Calculated properties

phonons alone in PBEsol, with the spins held in order, at 300 K run on TiMn₂Ga₅ (I4/mmm, #139) finished: phonon-limited mean free path of electrons at 300 K = 7.9 nm, phonon-limited resistivity at 300 K = 29.24 μΩ cm
phonons alone in PBEsol, with the spins held in order, at 300 K run on Gd2Co2Al (Immm) finished: phonon-limited mean free path of electrons at 300 K = 3.0 nm, phonon-limited resistivity at 300 K = 66.96 μΩ cm
phonons alone in PBEsol, with the spins held in order, at 300 K run on Mn₃Ni₅ (Cmmm, #65) finished: phonon-limited mean free path of electrons at 300 K = 10.0 nm, phonon-limited resistivity at 300 K = 14.63 μΩ cm
phonons alone in PBEsol, with the spins held in order, at 300 K run on GdTaSi (P4/nmm, #129) finished: phonon-limited mean free path of electrons at 300 K = 12.0 nm, phonon-limited resistivity at 300 K = 19.32 μΩ cm
phonons alone in PBEsol, with the spins held in order, at 300 K run on Fe₁₀GaB₃ (Fm-3m, #225) finished: phonon-limited mean free path of electrons at 300 K = 3.5 nm, phonon-limited resistivity at 300 K = 120.79 μΩ cm
phonons alone in PBEsol, with the spins held in order, at 300 K run on Fe₁₄CoSi (Cmmm, #65) finished: phonon-limited mean free path of electrons at 300 K = 6.2 nm, phonon-limited resistivity at 300 K = 19.82 μΩ cm
phonons alone in PBEsol, with the spins held in order, at 300 K run on CuAu-I-type platinum manganese (remark: relaxed again to an a axis 7% shorter than its try's) finished: phonon-limited mean free path of electrons at 300 K = 48.9 nm, phonon-limited resistivity at 300 K = 10.93 μΩ cm; vs lab value: resistivity = 21 μΩ cm (polycrystal, 300 K)
phonons alone in PBEsol, with the spins held in order, at 300 K run on Co₇Pt₃ (C2/m, #12) finished: phonon-limited mean free path of electrons at 300 K = 31.0 nm, phonon-limited resistivity at 300 K = 5.45 μΩ cm
phonons alone in PBEsol, with the spins held in order, at 300 K run on Fe2CoGe (F-43m) finished: phonon-limited mean free path of electrons at 300 K = 10.8 nm, phonon-limited resistivity at 300 K = 12.67 μΩ cm
phonons alone in PBEsol, with the spins held in order, at 300 K run on ThMn₂Ge₂ (I4/mmm, #139) (remark: relaxed again to a volume 8% smaller than its try's) finished: phonon-limited mean free path of electrons at 300 K = 3.9 nm, phonon-limited resistivity at 300 K = 68.22 μΩ cm